When cubic GaN (+1% strain applied along the [111] axis) is calculated with GFN1-xTB (tight binding) (remark: without LO-TO splitting), the maximum zone-center phonon frequency (no LO-TO splitting) is 408 1/cm. In experiments on unstrained GaN (F-43m), the highest zone-centre phonon is 552 cm⁻¹.
We ran DFT (PBE) on InGa2Sb3 (Imm2) (remark: without LO-TO splitting) and found that its maximum zone-center phonon frequency (no LO-TO splitting) is 202 1/cm.
When W3MoTe8 (Pmm2) (+3% biaxial strain in the (010) plane) is calculated with GLLB-SC, the harmonic mean of the directional hole effective masses is 1.191 m0.
We ran PBE+D3(BJ) on fluorite CaF2 (+0.75% strain applied along the [110] axis) and found that its average volume per atom is 13.7 A^3/atom. Experimentally, unstrained CaF2 (Fm-3m) has a volume of 13.50 Å³/atom (100 K, diffraction).
We ran MACE-MPA-0 (machine-learned potential) on Ba2SrTi3O9 (P-3m1) (-1% strain applied along the [11-20] axis) and found that its average volume per atom is 12.8 A^3/atom.
We ran DFT (PBEsol) on hcp Ru (P63/mmc) and found that its lattice parameter a is 2.689 Å, its unit-cell edge length c is 4.250 Å, its volumetric mass density is 12.61 g/cm³ and its mean nearest-neighbour distance is 2.632 Å. Experimentally, Ru (P63/mmc) has a = 2.706, c = 4.28 Å (powder, 293 K, X-ray diffraction) and a density of 12.3 g/cm³ (hcp, 300 K).
When WMo3S6Se2 (Pm) is calculated with WC, the theoretical E_g (direct) is 1.395 eV.
We ran rev-vdW-DF2 on RuGa2 (Fddd) (remark: doubtful: it includes the strain energy of another functional's geometry) and found that its formation enthalpy is -0.37 eV atom⁻¹. In the lab, it shows a formation enthalpy of -123 kJ/mol (give or take 0.017, by direct synthesis calorimetry).
When InAl3N4 (P3m1) (under 15 GPa pressure) is calculated with DFT (PBEsol), the average volume per atom is 10.8 A^3/atom.
We ran SevenNet-l3i5 (machine-learned potential) on a sheet of PbO2 and found that its in-plane ⟨Y_2D⟩ is 59.51 N/m.
When HgInO2 (P63/mmc) is calculated with r2SCAN meta-GGA (remark: doubtful: it includes the strain energy of another functional's geometry), the formation enthalpy is -1.13 eV atom⁻¹.
We ran DFT (PBEsol) on beta-Si3N4 (P63/m) (+2.4% biaxial strain in the (0001) plane) and found that its static dielectric constant κ is 8.3. Experiment gives unstrained Si3N4 (P63/m) a static permittivity of 7.9 (ceramic, hot-pressed, at 10 GHz).
When In3PAs2 (I-4m2) (+3% (001) biaxial strain, out-of-plane dimension fixed) is calculated with DFT (PBEsol), the mean nearest-neighbour distance is 2.650 Å, the minimum first-shell distance around As is 2.678 Å and the longest As bond length in the first coordination shell is 2.679 Å.
When AlAsO4 (P3121) (-1.6% strain applied along the [0001] axis) is calculated with DFT (PBE), the strain energy is 0.915 meV atom⁻¹ and the axial stress under uniaxial loading (tensile positive) is -1.169 GPa.
When GeYSb3Te7 (P3m1) is calculated with DFT-LDA, the harmonic mean of the directional hole effective masses is 0.159 m0.
We ran GFN1-xTB (tight binding) on GaAlP2 (R3m) (+3.6% equibiaxial strain in (0001)) and found that its average volume per atom is 23.1 A^3/atom.